| Compound | Space group | Case | Theory | Remark | Result | expt. |
|---|---|---|---|---|---|---|
| hexagonal Ta₄Cr₃ | P6/mmm, #191 | uniaxial strain ∥ [0001]: +1.2% | PBEsol+DMFT | - | calculated energy band gap 0.00 eV | - |
| monoclinic Rb₂H₂Te | C2/c, #15 | - | GGA-PBEsol | - | Debye temperature from elastic constants 122.0 K | - |
| tetragonal LaPd₅Sn₂ | I4/mmm, #139 | - | GGA-PBEsol | - | transverse sound velocity vt of the polycrystalline aggregate 1.748 km s⁻¹; Debye temperature from elastic constants 224.6 K | - |
| delafossite CuInO₂ | - | under uniaxial strain of +1% in the [0001] direction, other dimensions fixed | GGA-PBEsol | - | total energy per atom referenced to zero strain 0.958 meV atom⁻¹; uniaxial tensile stress (negative in compression) 3.366 GPa | - |
| PoGa2S4 | I4/m | +1.2% biaxial strain in the (001) plane | r²SCAN | - | cell parameter a 7.613 angstrom; unit-cell parameter c 6.141 angstrom; mass density 4.447 g/cm³; average nearest-neighbor distance 2.366 angstrom; smallest first-neighbour distance of sulfur 2.298 angstrom; d_max from S to its first coordination shell 2.298 angstrom | - |
| trigonal AgCuCl₆ | P312, #149 | - | r²SCAN | - | V/N 21.3 A^3/atom | - |
| rhombohedral LiCo₂IO₆ | R3, #146 | - | LDA | doubtful: it includes the strain energy of another functional's geometry | formation energy -1.31 eV atom⁻¹ | - |
| cubic TaCo₂Ga | Fm3̄m, #225 | (001) biaxial strain, ε = -3.6% | PBEsol+SOC | - | calculated energy band gap 0.00 eV | - |
| monoclinic Mg₂PdPtH₈ | C2/m, #12 | - | PET-MAD-S 1.6 (machine-learned potential) | - | V/N 9.4 A^3/atom | - |
| tetragonal Ag₅InF₈ | I4̄, #82 | - | SevenNet-0 (machine-learned potential) | - | single-crystal elastic constant C44 3.35 GPa; VRH Poisson's ratio 0.443 | - |
| trigonal HfZr₂SiC₄ | P3m1, #156 | - | LAK | - | calculated direct band gap 1.357 eV | - |
| monoclinic In₃AlP₂Sb₂ | Cm, #8 | - | PET-OMAD-S (machine-learned potential) | - | Debye temperature from elastic constants 241.0 K | - |
| monoclinic Pd₂InF₈ | C2/m, #12 | uniaxial strain ∥ [010]: -1% | LDA | - | mean density of states in a window of roughly ±0.4 eV centred on EF 0.259 states/eV per atom; total energy per atom referenced to zero strain 0.358 meV atom⁻¹; uniaxial tensile stress (negative in compression) -0.988 GPa | - |
| PtPd2Li | P4/mmm | - | PET-MAD-S 1.6 (machine-learned potential) | - | polycrystalline shear modulus in the Voigt-Reuss-Hill approximation 50.02 GPa; Young's modulus (Voigt–Reuss–Hill average) 134.4 GPa; single-crystal elastic constant C11 175.1 GPa; single-crystal elastic constant C12 111.9 GPa; single-crystal elastic constant C13 133.0 GPa; single-crystal elastic constant C33 190.4 GPa | - |
| orthorhombic GaAlB₂P₄ | Amm2, #38 | (001) biaxial strain, ε = -3% | vdW-DF2 | - | total energy per atom referenced to zero strain 19.92 meV atom⁻¹; mean in-plane normal stress in the tension-positive convention -6.615 GPa | - |
| Fe3Sn2Pb | P-6m2 | - | PBEsol+SOC | - | net magnetic moment μ 1.10 Bohr magnetons per atom | - |
| monoclinic C₄BiSbO₆ | Cm, #8 | - | MACE-MPA-0+D3(BJ) (machine-learned potential) | - | V/N 14.5 A^3/atom | - |
| tetragonal ordered Ga₀.₂Al₀.₈N | I4̄, #82 | - | r²SCAN | - | static relative permittivity 8.3 | - |
| rhombohedral LiRhF₆ | R3̄, #148 | - | r²SCAN | doubtful: two programs disagree under PBEsol | V/N 11.9 A^3/atom | volume 12.33 Å³/atom (diffraction) |
| monoclinic Sc₄SnO₈ | C2/m, #12 | - | rigid-ion Morse (force field) | doubtful: it relaxed to a cell whose proportions differ from the given one's by over 8%; without LO-TO splitting | ω_max(Γ) 839 cm-1 | - |
| MgZn5S5Se | P3m1 | - | PET-MAD-S 1.6 (machine-learned potential) | - | single-crystal elastic constant C44 25.35 GPa; VRH Poisson's ratio 0.310; longitudinal sound speed in the polycrystalline material 5.255 km s⁻¹; transverse sound velocity vt of the polycrystalline aggregate 2.760 km s⁻¹; Debye temperature from elastic constants 335.2 K | - |
| tetragonal Mg₆CdZnSe₈ | P4/mmm, #123 | constrained to the Mg₆CdZnS₈ lattice | HSE | - | calculated direct band gap 1.019 eV | - |
| body-centered cubic Nb | - | (001) biaxial strain, ε = +2% | vdW-DF-cx | - | V/N 17.9 A^3/atom | unstrained Nb (Im-3m): volume 18.07 Å³/atom (diffraction) |
| rhombohedral LaNi₂Ga | R3̄m, #166 | - | WC | - | calculated energy band gap 0.00 eV | - |
| tetragonal Ba₂CdWO₆ | I4/m, #87 | - | r²SCAN | - | formation energy -2.64 eV atom⁻¹ | - |
| monoclinic Ag₂CdSiSSe₃ | Cm, #8 | - | r²SCAN | - | V/N 24.8 A^3/atom | - |
| NaCaCdInBr6 | R3 | - | HSE | - | calculated energy band gap 3.18 eV | - |
| tetragonal V₃Si₂ | P4/mbm, #127 | - | HSE | - | V/N 12.7 A^3/atom | - |
| trigonal Sc₂CH₂ | P3̄m1, #164 | - | HSE06+D3(BJ) | - | calculated energy band gap 0.00 eV | - |
| tetragonal Na₂SrSiO₄ | I4̄2m, #121 | - | PBEsol+D3 | - | V/N 12.8 A^3/atom | - |
| tetragonal Pb₆CdSe₇ | I4/mmm, #139 | (110) biaxial strain, ε = +1% | GGA-PBEsol | - | calculated energy band gap 0.35 eV | - |
| KNaLiSb | R3m | on the lattice of KNaLiAs | GGA-PBEsol | - | mean density of states in a window of roughly ±0.2 eV centred on EF 0.066 states/eV per atom | - |